GGA-PBE predicts that tetragonal CaO6PbZr2 [P4mm, no. 99] has a m_e* of 0.49 mₑ. Stillinger-Weber (force field) predicts that CdZnSeTe [R3m] (+1.2% biaxial strain in the (10-10) plane) (remark: without LO-TO splitting) has a highest phonon wavenumber at q = 0 (without LO–TO splitting) of 300 cm^-1. GGA-PBE gives tetragonal CaCu2O2 [I4_1/amd, no. 141] a lattice parameter along the a axis of 5.338 Å, a cell parameter along the c axis of 9.504 Å, a density ρ of 4.886 g/cc, a mean nearest-neighbour (NN) spacing of 1.941 Å, a shortest center-to-vertex distance in the Ca coordination polyhedron of 2.270 Å and a distance from Ca to its farthest first-shell neighbor of 2.270 Å. r²SCAN predicts that ZrAu2 [I4/mmm] has a volume per atom of 18.8 Å³/atom. In experiments on unstrained S2Sn (P-3m1), the highest zone-centre phonon is 339 cm⁻¹ (single crystal, room-temperature far-infrared reflectivity). PBE+D3(BJ) predicts that 2H-S2Sn [P-3m1, no. 164] (under +5.4% shear between [1-100] and [0001]) (remark: without LO-TO splitting) has a highest phonon wavenumber at q = 0 (without LO–TO splitting) of 335 cm^-1. AM05 predicts that trigonal Cu2MgS4Sn [P-3m1, no. 164] (external pressure of 6 GPa) has a volume per atom of 19.8 Å³/atom. When PbS0.5Se0.5 (alloy, Fm-3m) is measured, the band gap is 0.33 eV (300 K). HSE06@PBE predicts that rhombohedral Pb2SSe [R-3m, no. 166] has a theoretical band gap of 0.60 eV. PBE+D3(BJ) predicts that a nanosheet of Sb2Te3 (isotropic in-plane strain of +0.5%) has a strain energy E_s of 0.347 meV per atom and a mean in-plane 2D stress (positive = tensile) of 0.385 N/m. B3LYP gives tetragonal AlInSb2 [P-4m2, no. 115] (+2% biaxial strain parallel to (110), zero out-of-plane strain) a theoretical smallest direct gap of 1.262 eV. Experimentally, unstrained FeNaO2 (R-3m) has a saturation moment per atom of 1.25 μB (in a saturating field, pulsed-field magnetization to 25 T). LAK gives monoclinic FeNaO2 [C2/m, no. 12] ((001) biaxial strain, ε = -0.75%) a magnetic moment per atom of 0.00 μB/atom. GGA-PBE predicts that rhombohedral AlGa3O6 [R3, no. 146] ((0001) biaxial strain, ε = -3%) has a lattice parameter along the a axis of 4.851 Å, a cell parameter along the c axis of 13.78 Å, a density ρ of 5.892 g/cc, a mean nearest-neighbour (NN) spacing of 1.896 Å, a shortest center-to-vertex distance in the O coordination polyhedron of 1.866 Å and a distance from O to its farthest first-shell neighbor of 2.102 Å. GGA-PBE gives baddeleyite-type NbNO [P21/c] (-1.5% uniaxial strain along [001]) a distance from Nb to its farthest first-shell neighbor of 2.192 Å and an average transverse strain of 0.351 %.